SiO2 (P6422), +4.5% uniaxial strain along [1-100], other dimensions held
functional: GLLB-SC
calculated minimum direct band gap: 9.654 eV
experiment: unstrained SiO2 (P42/mnm): optical gap 8.75 eV (single crystal, 290 K, optical absorption threshold)

B2NSb (No. 12)
functional: PET-MAD-S 1.6 (machine-learned potential)
remark: doubtful: it includes the strain energy of another functional's geometry
heat of formation: 0.17 eV/atom